Bi₅Si₃ (space group Pm3̄m, #221) was studied in PET-OMat-S (machine-learned potential), where its C11 equals 131.2 GPa, its C12 equals 10.87 GPa, its C44 equals -1.06 GPa and its maximum phonon frequency at Γ (simulation cell) equals 127.7 cm-1. Within DFT-HSE06, the (110) surface of LaOBiTe2 (space group P4/nmm) (8.5 Å film) is found to have an ionization potential of 4.81 eV. Within PW91, the (001) surface of TaW2 (space group Fmmm) (20.4 Å film) is found to have a calculated band-gap energy of 0.00 eV. A slab model of the (112̄0) surface of HfNbC₂ (slab thickness ca. 8 Å, Miller indices {110} in the underlying cubic lattice, W substitution at the outermost Nb positions) was studied in DFT-PBE, where its average nearest-neighbor distance ⟨dNN⟩ equals 2.151 Å, its distance between the outermost atomic planes equals 6.417 Å and its separation between a replacement atom and the closest atom in the rest of the thin film equals 2.024 Å. Within DFT-PBEsol, a β-silicon nitride(0001) slab (4.4-Å-thick slab) is found to have a CBM depth below vacuum of 4.64 eV. When Si3N4 (amorphous) is measured, the electron affinity is 2.1 eV. The point defect Cu_Zn in Mg₂CdZnO₄ (space group P4mm, #99) (1 out of 4) was studied in DFT-PBE, where its calculated largest energy gap near the Fermi level equals 0.232 eV and its calculated occupied-unoccupied gap equals 0.158 eV. The (110) surface of zinc-blende ZnS (space group F-43m) (9.5 Å film) was studied in PBE0@PBE, where its calculated band-gap energy equals 4.29 eV. Measurements on bulk ZnS (sphalerite, F-43m) find a band gap of 3.6 eV. Within DFT (LDA), a Ta₂TiC₃(001) slab (space group Immm, #71) (14.0-Å-thick slab) is found to have a WF of 4.33 eV. Within DFT-PBEsol, a neutral Al vacancy in TiAgAl2 (space group P4/mmm) (32-atom cell, from the pure elements) is found to have a formation energy E_f of 1.70 eV. The neutral point defect Ta_Nb in TaNbC (space group C2/m, #12) (+1.5% biaxial (112̄0) strain, 24-atom supercell, elemental reference states) was studied in optB88-vdW (remark: doubtful: it includes the strain energy of another functional's geometry), where its formation energy E_f equals -0.17 eV. a NbPSe(100) slab (space group Immm, #71) (8.6-Å-thick slab) was studied in DFT-PBE, where its N(E) within ~0.2 eV of EF equals 0.520 states/eV per atom. Within DFT-PBEsol, Ag₂AlGaTe₄ (space group I4̄, #82) is found to have a cell volume per atom of 29.9 Å³/atom. Within r²SCAN+rVV10, F substituting for O in rhombohedral BaTiO3 (space group R3m) (1 in 21) (remark: doubtful: it includes the strain energy of another functional's geometry) is found to have an energy of substitution of -0.70 eV. Within DFT-r2SCAN, a CoPdGe(100) slab (space group P4/nmm, #129) (7.1-Å-thick slab) is found to have a magnetic moment of 0.43 Bohr magnetons per atom. Within DFT-PBEsol, a zinc blende ZnO(110) slab (9.7-Å-thick slab) is found to have a calculated band-gap energy of 1.13 eV. Experiment gives bulk ZnO (zinc blende, F-43m) a band gap of 3.27 eV. Within EAM (force field), MgAg (space group R-3m) (remark: doubtful: it relaxed to a cell whose proportions differ from the given one's by over 8%) is found to have a cell volume per atom of 19.5 Å³/atom. In the lab, MgAg (Pm-3m) shows a volume of 18.00 Å³/atom (diffraction). a HfCoNiSi₂(100) slab (space group I4̄m2, #119) (5.6-Å-thick slab) was studied in DFT-PBEsol, where its N(E) within ~0.2 eV of EF equals 0.960 states/eV per atom, its spin polarization around the Fermi energy equals -3.38 % and its largest local spin magnetic moment μ_spin equals 0.180 μB. Within DFT-PBEsol, a Hf₅TiC₆(100) slab (space group C2/m, #12) (9.7-Å-thick slab) is found to have a WF of 3.49 eV. an YSc₂N₃(010) slab (space group Immm, #71) (6.9-Å-thick slab) was studied in DFT-r2SCAN, where its CBM depth below vacuum equals 2.88 eV. Within PBE+D3(BJ), an isolated sheet of PbO (lead monoxide) (space group Pmn2₁, #31) (1 ML) is found to have a CBM depth below vacuum of 2.29 eV. an orthorhombic nickel germanide(100) slab (space group Pnma, #62) (10.8-Å-thick slab) was studied in DFT-r2SCAN, where its N(E) within ~0.2 eV of EF equals 0.427 states/eV per atom. Within DFT-PBEsol, the neutral point defect Zrᵢ in ordered Hf₀.₂₅Zr₀.₇₅O₂ (space group I4̄2m, #121) (24 atoms per supercell, pure elements as reference) (remark: doubtful: it includes the strain energy of another functional's geometry) is found to have a formation energy E_f of 1.99 eV. Within DFT-r2SCAN, the neutral point defect V_Ca (next to 16 Al) in Ca₂CuAl₇ (space group P4mm, #99) (40 atoms per supercell, pure elements as reference) is found to have a formation energy E_f of 2.74 eV. Within DFT-PBE, the neutral point defect Mg_Cu in Mg₃Cu₃As₄ (space group P4̄3m, #215) (40 atoms per supercell, pure elements as reference) is found to have a formation energy E_f of -0.81 eV. 2H-aluminum nitride was studied in DFT (LDA), where its cell volume per atom equals 10.1 Å³/atom. In the lab, it shows a volume of 10.43 Å³/atom (diffraction). Within BLYP, NaScSTe (space group R3m, #160) is found to have a formation energy of -1.51 eV/atom. The (11-20) surface of alpha-GeTe (space group R3m) (8.5 Å film) was studied in HSEsol, where its ionization potential equals 5.11 eV. Al₅InP₅As (space group R3, #146) was studied in PET-OMAD-S (machine-learned potential), where its GH equals 37.79 GPa, its Young's modulus (Voigt–Reuss–Hill average) equals 97.46 GPa, its C11 equals 131.3 GPa, its C12 equals 56.85 GPa, its C13 equals 42.04 GPa and its C33 equals 150.4 GPa. a WVO₄(100) slab (space group Cmmm, #65) (13.3-Å-thick slab) was studied in PET-OMat-S (machine-learned potential), where its γ_surf equals 1.68 J/m2. Within DFT-PBE, Ta₂WCN₂ (space group Amm2, #38) is found to have a bulk modulus B0 of 313 GPa. a GaAl₂AsSb₂(112̄0) slab (space group P3m1, #156) (4.3-Å-thick slab) was studied in HSE06@PBE, where its ionization potential equals 5.52 eV. The (110) surface of fluorite-type LuH2 (space group Fm-3m) (7.0 Å film) was studied in DFT-PBE, where its WF equals 1.88 eV.